DFT results

Within MVS, AlCoRuTi in F-43m, No. 216 (remark: doubtful) is found to have a near-Fermi-level density of states (DOS, window half-width ≈ 0.2 eV) of 0.089 states/eV per atom. Within r²SCAN+rVV10, neutral Ga on the As site (site 2 of 4) in GaIn7P2As6 in Pmm2, No. 25 (32-atom supercell, referenced to the pure elements) (remark: doubtful: it includes the strain energy of another functional's geometry) is found to have a defect formation energy of 2.10 eV. As measured, LiO (P63/mmc) has an optical gap of 3.0 eV (powder, 295 K, UV/Vis diffuse reflectance). hexagonal LiO in P63/mmc, No. 194 was studied in WC, where its computed maximum gap around the Fermi energy equals 2.262 eV and its computed E_gap (HOMO-LUMO) equals 2.262 eV. Within MS1, a (100)-oriented Pt10GeSi4 surface in C2/m, No. 12 (10.2 Å slab) is found to have a near-Fermi-level density of states (DOS, window half-width ≈ 0.2 eV) of 0.350 states/eV per atom. Within DFT (r2SCAN), Cd incorporated on the Si sublattice in pyrite-type SiN2 (25% Cd-doped) (remark: doubtful: the cells may be in different spin or electronic states, so their differences needn't come from the stated change) is found to have a computed E_gap (HOMO-LUMO) of 0.000 eV. Sb substituting for Se (site 2 of 8) in Hf2ZrSnSe8 in P3m1 (1 in 24) was studied in r²SCAN+rVV10 (remark: doubtful), where its energy of substitution equals 2.71 eV. Within rev-vdW-DF2, Ga3AlTeSeS2 in Cm, No. 8 is found to have an energy at which optical absorption first reaches 10 per micrometre of 2.453 eV, a reflectance at 589 nm of 30.14 %, a n(589 nm) of 3.427, an extinction coefficient k at 589 nm of 0.159, a n(193 nm) of 1.515 and an extinction coefficient k at 193 nm of 2.349. Within AM05, the neutral Ag vacancy (11-fold site) in Ag3Au2La4 in P-3m1, No. 164 (36-atom host supercell) is found to have a near-Fermi-level density of states (DOS, window half-width ≈ 0.4 eV) of 0.774 states/eV per atom. Within MACE-MPA-0 (machine-learned potential), Hg8CdMgS8Se2 in C2, No. 5 is found to have a compression modulus of 47 GPa. In experiments on PbFe0.5Nb0.5O3 (alloy, rhombohedral perovskite, R3), the ordered moment is 2.55 μB (polycrystal, for Fe, 4.2 K, neutron diffraction). Within HISS, NbFePb2O6 in Amm2, No. 38 (remark: not the ground state) is found to have a highest spin moment of any atom of 4.225 μ_B. Within hybrid DFT (HSE06), the neutral Fe vacancy (next to 7 Co and 1 Fe) in Co4Fe3 in R-3m, No. 166 (28-atom host supercell) is found to have a near-Fermi-level density of states (DOS, window half-width ≈ 0.4 eV) of 0.247 states/eV per atom, a spin polarization around the Fermi energy of -22.06 %, a M_tot per cell of 63.54 μ_B and a highest spin moment of any atom of 3.263 μ_B. InCuTe2 in Pmn21, No. 31 was studied in PET-OMat-S+D3(BJ) (machine-learned potential), where its lowest ω_opt(Γ) (< 0 if imaginary) equals 32.45 1/cm. Mg6Ir2Ag in P-3m1 was studied in MACE-MPA-0 (machine-learned potential), where its average volume per atom equals 17.4 Å³ per atom. Ga incorporated on the Sn sublattice in SnPt2Sc in P63/mmc, No. 194 (on 1 of 8 sublattice sites) was studied in r²SCAN+SOC, where its near-Fermi-level density of states (DOS, window half-width ≈ 0.4 eV) equals 0.418 states/eV per atom. Within r²SCAN+rVV10, Co incorporated on the Zn sublattice in SnZnMg in Cmc21, No. 36 (on 1 of 8 sublattice sites) (remark: doubtful: it includes the strain energy of another functional's geometry) is found to have an energy of substitution of 0.27 eV. Within DFT (r2SCAN), In substituting for Fe in L10 NiFe in P4/mmm (1 in 16) is found to have a near-Fermi-level density of states (DOS, window half-width ≈ 0.4 eV) of 0.616 states/eV per atom, a spin polarization around the Fermi energy of -53.29 %, a M_tot per cell of 53.01 μ_B and a highest spin moment of any atom of 3.022 μ_B. a (001)-oriented Pt2Rh2Ti3 surface in C2/m, No. 12 (18.8 Å slab) was studied in SG4, where its computed band-gap energy equals 0.00 eV. Within DFT-PBEsol, the neutral In vacancy (site 5 of 7) in AlIn7As8 in R3m, No. 160 (48-atom host supercell) is found to have a computed E_gap (HOMO-LUMO) of 0.000 eV. Neutral Sb on the As site in In3As2Sb in P-3m1, No. 164 (24-atom host supercell) was studied in DFT (r2SCAN), where its near-Fermi-level density of states (DOS, window half-width ≈ 0.4 eV) equals 0.458 states/eV per atom. Within optPBE-vdW, a neutral H interstitial in HfTi2C2N in I4mm (30-atom cell) is found to have a near-Fermi-level density of states (DOS, window half-width ≈ 0.4 eV) of 0.279 states/eV per atom. a (001)-oriented TaTiSb surface in I4/mmm, No. 139 (21.4 Å slab) was studied in hybrid DFT (HSE06) (remark: doubtful: it includes the strain energy of another functional's geometry), where its specific surface energy equals 0.88 J/m^2. Ru incorporated on the Co sublattice (next to 4 B, 2 Co and 9 Ni) in Ni3Co4FeB4 in Amm2, No. 38 (on 1 of 12 sublattice sites) was studied in DFT (r2SCAN), where its a-axis lattice constant equals 7.173 angstrom, its lattice parameter b equals 4.174 angstrom, its lattice parameter c equals 7.051 angstrom, its average of the 15 shortest interatomic distances from the doping site equals 2.498 angstrom and its ΔV/V (per-atom volumes) equals 1.461 %. A (101) film of ScAgAs2 (about 11 Å thick (on the ordered crystal's own axes)) was studied in DFT-PBEsol, where its near-Fermi-level density of states (DOS, window half-width ≈ 0.2 eV) equals 0.426 states/eV per atom. Bi3Sb3S4Te5 in P1, No. 1 was studied in DFT (LDA), where its CBM effective mass equals 0.19 m0.